YInN2 (P4/mmm), +1% biaxial strain in the (001) plane | PET-OMat-S (machine-learned potential) | E_strain 2.422 meV atom⁻¹ | half-trace of the in-plane stress tensor (compression negative) 2.683 GPa
BaCaZr2O6 (Amm2) | SevenNet-0 (machine-learned potential) (remark: without LO-TO splitting) | highest phonon wavenumber at q = 0 (without LO–TO splitting) 751 cm-1
ordered Si0.5Ge2.5N4 (Pm), under biaxial strain of +1.5% in the (001) plane, other dimensions fixed | PET-MAD-S 1.6+D3(BJ) (machine-learned potential) | E_strain 7.737 meV atom⁻¹ | half-trace of the in-plane stress tensor (compression negative) 6.813 GPa
ordered Mg0.5Zn0.5O (Cm) | SevenNet-0 (machine-learned potential) | formation energy per atom -2.1 eV atom⁻¹
Cs2HgCl4 (P2_1) | DFT-PBEsol | mean atomic volume 36 Å^3/atom; vs experiment: Cs2HgCl4 (Pnma): volume = 35.76 Å³/atom (295 K, diffraction)
Sc2O2Te (I4/mmm) | DFT-r2SCAN | average electron effective mass 1.54 m0
ZnInGaO4 (Imma) | MACE-MPA-0 (machine-learned potential) | formation energy per atom -1.8 eV atom⁻¹
Fe2Ni (I4/mmm), at 3 GPa | WC | magnetic moment per atom 1.8 μB per atom
B2PN, sheet, +1.6% uniaxial strain along a shortest lattice vector, other dimensions held | DFT-HSE06 | calculated bandgap 2.9 eV
PdSi (P2_13) | SevenNet-0 (machine-learned potential) | mean atomic volume 14 Å^3/atom; vs experiment: PdSi (Pnma): volume = 14.51 Å³/atom (diffraction)
ordered GaTe0.25Se0.5S0.25 (P3m1), under biaxial strain of -3.6% in the (0001) plane | DFT (LDA) | mean atomic volume 23 Å^3/atom
Sb (R-3) | DFT-HSE06 | calculated bandgap 0.0 eV; vs experiment: Sb (amorphous): band gap = 0.1 eV
Ir2RuCuAl8 (Cmmm) | DFT-r2SCAN | DOS within ~0.4 eV of EF 0.390 states/eV per atom
CoZnSiO4 (Imma), under biaxial strain of -1% in the (100) plane | DFT (LDA) | calculated smallest direct gap 0.461 eV
SrSc2ZrO6 (R32) | DFT (LDA) | average electron effective mass 0.69 m0
TiSiO4 (P2_1/c), using the SnSiO4 cell parameters | TASK (remark: doubtful) | average electron effective mass 1.53 m0